## monoclinic yttrium scandium indium nitride (Y2Sc2InN5) in C2/m
GLLB-SC results
calculated maximum gap around the Fermi energy: 2.334 eV
calculated HOMO-LUMO energy gap ΔEHL: 2.334 eV

## ZrO2 in Pca21, neutral O vacancy (4-fold site), 24-atom cell
PBEsol results
calculated maximum gap around the Fermi energy: 2.291 eV
calculated HOMO-LUMO energy gap ΔEHL: 1.053 eV
measured: undoped ZrO2 (phase not stated): band gap 5.68 eV

## wurtzite indium arsenide in P6_3mc, neutral antisite As on the In sublattice (As_In), (0001)-oriented, in-plane biaxial strain of -3%, supercell size 36 atoms
B3LYP results
remark: doubtful: the step to a band edge, which was taken from another method's bands, may not hold here
calculated maximum gap around the Fermi energy: 1.261 eV
calculated HOMO-LUMO energy gap ΔEHL: 1.261 eV
measured: InAs (wurtzite, P63mc): band gap 0.48 eV (nanostructure, 10 K, polarized photocurrent spectroscopy)

## rhombohedral SnGeSeTe in R3m
HSE06@PBE results
calculated maximum gap around the Fermi energy: 0.268 eV
calculated HOMO-LUMO energy gap ΔEHL: 0.268 eV

## monoclinic SnSiO4 in Pc, substitutional B on the Si site (B_Si), on 1 of 4 sublattice sites
revTPSS results
remark: doubtful
calculated maximum gap around the Fermi energy: 1.405 eV

## cubic BAs in F-43m
PBEsol+D3(BJ) results
calculated maximum gap around the Fermi energy: 1.105 eV
calculated HOMO-LUMO energy gap ΔEHL: 1.105 eV
measured: band gap 1.82 eV (zincblende)

## InAl5PAs5 in Cm
HSE06@PBE results
calculated maximum gap around the Fermi energy: 1.853 eV
calculated HOMO-LUMO energy gap ΔEHL: 1.853 eV

## trigonal Al4Se3S in P3m1
HSE06 results
calculated maximum gap around the Fermi energy: 1.844 eV
calculated HOMO-LUMO energy gap ΔEHL: 1.844 eV

## orthorhombic indium aluminum nitride (In2AlN3) in Cmc2_1, neutral N vacancy (V_N) (next to 2 Al and 2 In), calculated in a cell of 24 atoms
r2SCAN results
calculated maximum gap around the Fermi energy: 1.245 eV
calculated HOMO-LUMO energy gap ΔEHL: 0.000 eV

## InGaN2 in I-42d, neutral Kr interstitial, 32-atom cell
LDA results
calculated maximum gap around the Fermi energy: 0.327 eV
calculated HOMO-LUMO energy gap ΔEHL: 0.000 eV
measured: In0.5Ga0.5N (alloy, wurtzite, P63mc): band gap 1.75 eV (film, 295 K, optical absorption)

## GeSb2Se4 in R3m, Cd substituting for Sb (site 1 of 2), 1 in 8
PBE+D2 results
calculated maximum gap around the Fermi energy: 0.207 eV
calculated HOMO-LUMO energy gap ΔEHL: 0.000 eV

## HfZr4O10 in I4/mmm, Y substituting for Zr (site 1 of 2), 25% Y
PBE results
calculated maximum gap around the Fermi energy: 3.200 eV
calculated HOMO-LUMO energy gap ΔEHL: 0.000 eV

## tetragonal lithium zinc niobate in P4_122, neutral Zn vacancy (V_Zn), calculated in a cell of 28 atoms
PBE results
calculated maximum gap around the Fermi energy: 3.372 eV
calculated HOMO-LUMO energy gap ΔEHL: 0.000 eV

## orthorhombic Ba2OI2 in Ibam, substitutional Te on the I site (Te_I), x_Te = 12.5%
HSE06@PBE results
calculated maximum gap around the Fermi energy: 2.211 eV
calculated HOMO-LUMO energy gap ΔEHL: 1.277 eV
total magnetic moment per cell: 1 μ_B
maximum local spin moment: 0.286 μ_B

## orthorhombic cesium iron sulfide (CsFeS2) in Imm2
B3LYP results
calculated maximum gap around the Fermi energy: 2.742 eV
calculated HOMO-LUMO energy gap ΔEHL: 2.742 eV
maximum local spin moment: 3.429 μ_B

## trigonal HfSiC2 in P3m1
PBE results
calculated maximum gap around the Fermi energy: 0.692 eV
calculated HOMO-LUMO energy gap ΔEHL: 0.692 eV

## trigonal barium strontium niobium oxide (Ba3SrNb2O9) in P-3m1
HSE06 results
calculated maximum gap around the Fermi energy: 4.327 eV
calculated HOMO-LUMO energy gap ΔEHL: 4.327 eV

## zincblende cadmium telluride in F-43m
HSE06 results
calculated maximum gap around the Fermi energy: 1.619 eV
calculated HOMO-LUMO energy gap ΔEHL: 1.619 eV
measured: band gap 1.5 eV (bulk)

## trigonal yttrium lutetium oxide (YLuO3) in P3m1
r2SCAN results
calculated maximum gap around the Fermi energy: 4.673 eV
calculated HOMO-LUMO energy gap ΔEHL: 4.673 eV

## CuAu-ordered GaAlN2 in P-4m2
PBEsol results
calculated maximum gap around the Fermi energy: 2.798 eV
calculated HOMO-LUMO energy gap ΔEHL: 2.798 eV

## alpha-cristobalite-like carbon dioxide, substitutional B on the C site (B_C), x_B = 25%
HSE03 results
calculated maximum gap around the Fermi energy: 7.826 eV
calculated HOMO-LUMO energy gap ΔEHL: 0.000 eV
total magnetic moment per cell: 0.997 μ_B
maximum local spin moment: 0.155 μ_B

## hexagonal Al2SeS in P-6m2
HSE06 results
calculated maximum gap around the Fermi energy: 2.011 eV
calculated HOMO-LUMO energy gap ΔEHL: 2.011 eV

## cubic sodium hydride in Fm-3m
HSE06@PBE results
calculated maximum gap around the Fermi energy: 4.863 eV
calculated HOMO-LUMO energy gap ΔEHL: 4.863 eV

## tetragonal strontium nickel molybdate in I4/m, substitutional Fe on the Ni site (Fe_Ni), on 1 of 4 sublattice sites
B3LYP results
remark: doubtful: the run may have ended in a false, metastable or unconverged electronic or spin state
calculated maximum gap around the Fermi energy: 2.502 eV
calculated HOMO-LUMO energy gap ΔEHL: 2.502 eV
total magnetic moment per cell: 6 μ_B
maximum local spin moment: 1.689 μ_B
measured: Sr2NiMoO6 (I4/m): band gap 2.1 eV (nanostructure, optical absorption)